[PBE] tetragonal Sr2ZrTiO6 [#99]: atomic volume = 13.5 Å³/atom
[HSE06@PBE] GaAl3O6 [Cm]: calculated bandgap = 5.70 eV; vs experimental value: GaAl3O6 (alloy, R-3c): band gap = 7.88 eV (film, XPS energy-loss onset)
[PBE] CsCl-type HfRu: density of states within about 0.2 eV of the Fermi energy = 0.232 states/eV per atom, mean Fermi speed = 6.851 10⁵ m/s, arithmetic mean of the Voigt and Reuss shear moduli = 96.18 GPa, Young's modulus E in the Hill approximation = 249.0 GPa, C11 = 376.0 GPa, C12 = 114.5 GPa
[r²SCAN] Pt2Si [P-62m], +2.4% biaxial strain in the (0001) plane: calculated bandgap = 0.00 eV
[GLLB-SC] tetragonal ordered ZnS0.5Se0.5 [#115]: hole effective mass (harmonic mean over directions) = 0.334 m_0
[PET-OMAD-S (machine-learned potential)] monoclinic ordered In0.75Ga0.25N [#6], -1% isotropic strain within the (001) plane: atomic volume = 14.3 Å³/atom
[PBE] trigonal ordered Mg0.125Cd0.875O [#156] (remark: doubtful: it includes the strain energy of another functional's geometry): E_f = -1.18 eV per atom
[PBE] TiSnS4 [Imma], -0.5% uniaxial strain along [010]: a-axis lattice constant = 6.981 Å, length of lattice vector b = 7.398 Å, c-axis lattice parameter = 10.41 Å, crystallographic density D_x = 3.642 g/cm^3, mean distance to the closest neighbouring atom = 2.481 Å, shortest Ti nearest-neighbour distance = 2.442 Å